HSE06 run on PuCaO4 (space group #166) (remark: doubtful) finished: density of states N(E) averaged over approximately EF ± 0.2 eV = 0.182 states/eV per atom, spin polarisation in the vicinity of the Fermi level = 100 %
optB88-vdW run on BiSnGa (space group #107), -0.5% equibiaxial strain in (100) finished: density of states N(E) averaged over approximately EF ± 0.2 eV = 0.516 states/eV per atom, mean magnitude of the group velocity on the Fermi surface = 10.75 10⁵ m/s
PBEsol run on CuRu9Fe2 (space group #123), -1.5% equibiaxial strain in (001) finished: lattice strain Δd/d0 of the (001) planes = 1.461 %
PET-OMat-S (machine-learned potential) run on NiAu3Mo (space group #15) finished: mean atomic volume = 16.1 Å^3/atom
PBEsol run on RhNiF6 (space group #148) (remark: doubtful) finished: spin polarisation in the vicinity of the Fermi level = -66.61 %
MACE-MPA-0 (machine-learned potential) run on RuCaSr2O6 (space group #87), -1.6% equibiaxial strain in (001) finished: E_strained − E_unstrained = 4.516 meV/atom, average in-plane normal stress (+ tensile, − compressive) = -3.245 GPa
MACE-MPA-0 (machine-learned potential) run on CoCsS2 (space group #160) finished: mean atomic volume = 21.1 Å^3/atom
LDA run on RuPb2 (space group P4/mmm) finished: density of states N(E) averaged over approximately EF ± 0.2 eV = 0.634 states/eV per atom, mean magnitude of the group velocity on the Fermi surface = 3.485 10⁵ m/s, arithmetic mean of the Voigt and Reuss shear moduli = 18.16 GPa, Young's modulus E in the Hill approximation = 50.56 GPa, elastic stiffness c11 = 150.1 GPa, elastic stiffness c12 = 67.10 GPa
rVV10 run on C13H12Cl2N2OZn (space group #2), under 2 GPa pressure (remark: doubtful: the cell isn't fully relaxed) finished: mean atomic volume = 10.0 Å^3/atom; vs observed: C13H12Cl2N2OZn (P-1) at ambient pressure: volume = 11.85 Å³/atom (293 K, diffraction)
HSE06 run on PdCoIr2Si2 (space group #156), -3% equibiaxial strain in (0001) (remark: doubtful) finished: E_strained − E_unstrained = 30.14 meV/atom, average in-plane normal stress (+ tensile, − compressive) = -11.03 GPa
rev-vdW-DF2 run on SeO2 (space group P212121) finished: theoretical energy gap = 3.19 eV
mBEEF run on MnLa2CdO6 (space group #146), R3 ordering, 57% unlike pairs finished: largest local magnetic moment (spin contribution) = 2.812 Bohr magnetons
PET-MAD-S 1.6 (machine-learned potential) run on SnPbO3 (space group #140), -0.75% equibiaxial strain in (001) finished: mean atomic volume = 13.4 Å^3/atom; vs observed: unstrained SnPbO3 (Fd-3m): volume = 15.39 Å³/atom (diffraction)
PBEsol run on rutile VO2 (space group P42/mnm), +3% uniaxial strain along [110] finished: magnetic moment = 0.32 Bohr magnetons per atom
r2SCAN run on SrHOCl (space group #12) finished: average Cl-site bond length (2 nearest neighbors) = 2.863 Å
r2SCAN run on MnCrF6 (space group R-3) finished: density of states N(E) averaged over approximately EF ± 0.2 eV = 0.681 states/eV per atom, spin polarisation in the vicinity of the Fermi level = 100 %, largest local magnetic moment (spin contribution) = 3.633 Bohr magnetons
LDA run on InAuMn (space group #107) (remark: doubtful: it includes the strain energy of another functional's geometry) finished: formation energy from the elements = 0.15 eV per atom
r2SCAN run on ZnAu2MgBa (space group #5) finished: volumetric mass density = 8.617 g/cm³, mean nearest-neighbour (NN) spacing = 2.832 Å, lattice parameter a = 6.286 Å, lattice constant b = 18.64 Å, c-axis lattice parameter = 6.882 Å, ∠(a, c) of the conventional cell = 117.1 degrees
HSEsol run on Ru4ZrHf3 (space group #12) finished: density of states N(E) averaged over approximately EF ± 0.4 eV = 0.163 states/eV per atom
HSE06 run on Ni4PdCoPt2Si4 (space group #38), +1% equibiaxial strain in (001) finished: theoretical energy gap = 0.00 eV
r²SCAN+D3(BJ) run on TiSnPtS6 (space group R3) finished: mean atomic volume = 20.7 Å^3/atom
HSE06+D3(BJ) run on C2H2N6O4 (space group P21/c), at 6 GPa (remark: doubtful) finished: hole effective mass mh* harmonically averaged over directions = 4.810 mₑ
PBEsol run on VMn2Si (space group P4/mmm), +3% biaxial strain in the (001) plane, other dimensions held finished: density of states N(E) averaged over approximately EF ± 0.2 eV = 0.771 states/eV per atom, mean magnitude of the group velocity on the Fermi surface = 2.340 10⁵ m/s, spin polarisation in the vicinity of the Fermi level = -69.16 %, largest local magnetic moment (spin contribution) = 0.640 Bohr magnetons, magnetocrystalline anisotropy energy (MAE, easy axis positive) = -0.007 meV/atom, volumetric magnetocrystalline anisotropy Kmc (positive for easy axis, negative for easy plane) = -0.096 MJ/m³
MACE-MPA-0 (machine-learned potential) run on CuV2 (space group #69), +1.6% equibiaxial strain in (001) finished: mean atomic volume = 13.0 Å^3/atom